At the r²SCAN level, trigonal NiAl₂ in P3̄m1 (remark: doubtful) shows an average electron speed at the Fermi level of 6.087 10⁵ m/s.

At the GGA-PBEsol level, rhombohedral CoPt₂Fe in R3̄m (remark: doubtful) shows a mean atomic volume of 13.3 Å³/atom.

According to GGA-PBE, NaAgO in F-43m (remark: without LO-TO splitting) has a highest phonon wavenumber at q = 0 (without LO–TO splitting) of 223 cm⁻¹.

At the r²SCAN+D3(BJ) level, orthorhombic CdGa₂As₂ in Cmmm shows a mean atomic volume of 20.3 Å³/atom.

At the GGA-PBEsol level, rhombohedral BaHfO₂ in R3m (remark: doubtful: it includes the strain energy of another functional's geometry) shows a heat of formation of -2.29 eV atom⁻¹.

According to PET-MAD-S 1.6 (machine-learned potential), rhombohedral HfZr₄CN₄ in R3m (+3% biaxial strain parallel to (0001)) has a mean atomic volume of 12.7 Å³/atom.

At the GGA-PBE level, face-centered cubic Ru shows an elastic modulus C44 of 250.3 GPa, a ν (Hill average) of 0.245, a v_L (polycrystal) of 6.807 km s⁻¹, a speed of sound (shear waves, polycrystal) of 3.958 km s⁻¹ and a Debye temperature Θ_D from the average sound velocity of 544.9 K. Experiment gives Ru (A3, P63/mmc) a Debye temperature of 580 K. Experiment gives Ru (P63/mmc) a longitudinal speed of sound of 6530 m/s and a transverse speed of sound of 3668 m/s (polycrystal, 293 K). Experiment gives Ru (hcp, P63/mmc) a Poisson's ratio of 0.25 (298 K, annealed).

According to GGA-PBE, cubic Rb₂AgAsI₆ in Fm3̄m (at p = 2 GPa) has a mean atomic volume of 37.7 Å³/atom.

At the PBE+D3(BJ) level, ZB InAs shows a mean atomic volume of 28.8 Å³/atom. In experiments on InAs (F-43m), the volume is 27.79 Å³/atom (diffraction).

At the GGA-PBEsol level, cubic Ag₂O shows a cell parameter a of 4.707 Å, a mass density of 7.379 g/cm^3, a mean distance to the closest neighbouring atom of 2.038 Å, a shortest Ag nearest-neighbour distance of 2.038 Å and a longest Ag–neighbour distance in the first coordination sphere of 2.038 Å. In experiments on it, a = 4.74 Å (C3 (cuprite type), diffraction) and the density is 7.243 g/cm³ (cubic, 298 K, X-ray density).

According to GGA-PBEsol, rhombohedral Li₄TaCo₃O₈ in R3̄m (-4.5% uniaxial strain parallel to [0001]) (remark: doubtful) has a magnetization M of 0.62 Bohr magnetons per atom.

At the r²SCAN+D4 level, orthorhombic Li₂BaSi₄ in Ima2 shows a calculated smallest direct gap of 1.282 eV.

At the r²SCAN level, monoclinic GeSi₃O₈ in C2 (at p = 16 GPa) (remark: without LO-TO splitting) shows a highest phonon wavenumber at q = 0 (without LO–TO splitting) of 1143 cm⁻¹.

At the LDA level, Zr4Pt3NiGe4 in R3m shows an electron effective mass of 1.26 m0.

At the GGA-PBEsol level, SnFeH2 in Cmmm shows a calculated E_gap of 0.00 eV.

According to LDA, tetragonal ScGaAl₂N₄ in P4̄2m ([001]–[100] shear strain: +1.5%) has a calculated E_gap of 3.08 eV.

At the SevenNet-0 (machine-learned potential) level, CuPTe2 in P-4m2 shows an elastic modulus C44 of 2.82 GPa, a ν (Hill average) of 0.428, a v_L (polycrystal) of 2.917 km s⁻¹, a speed of sound (shear waves, polycrystal) of 1.033 km s⁻¹ and a Debye temperature Θ_D from the average sound velocity of 117.6 K.

At the GLLB-SC level, trigonal Ba₃SrNb₂O₉ in P3̄m1 shows a calculated smallest direct gap of 5.658 eV.

At the PET-MAD-S 1.6 (machine-learned potential) level, SnGe3Te4 in C2/m shows a mean atomic volume of 28.1 Å³/atom.

At the rev-vdW-DF2 level, monoclinic SnZnS₂ in Pm (-4.5% biaxial strain parallel to (010)) shows a ΔE vs. the undeformed cell of 17.41 meV/atom and an average of the two in-plane principal stresses (tension taken as positive) of -2.561 GPa.

According to LDA, Ru2N in R-3m has a mean atomic volume of 10.6 Å³/atom.

According to HSEsol, orthorhombic ZnCdSeTe in Pmm2 (under uniaxial strain of +2% in the [010] direction, other dimensions fixed) has a calculated E_gap of 1.35 eV.

According to WC, monoclinic Co₂Pt₂PdNi in C2/m (-1% biaxial strain parallel to (001)) has a N(E) within ~0.2 eV of E_F of 1.090 states/eV per atom, a DOS spin polarization near E_F of -57.63 % and a maximum local spin moment of 1.958 μB.

According to GFN1-xTB (tight binding), Ge3Si in P-4m2 (-1% uniaxial strain along [001]) has a wavenumber of the lowest-lying optical phonon at the Brillouin zone centre (negative if imaginary) of 68.70 cm⁻¹.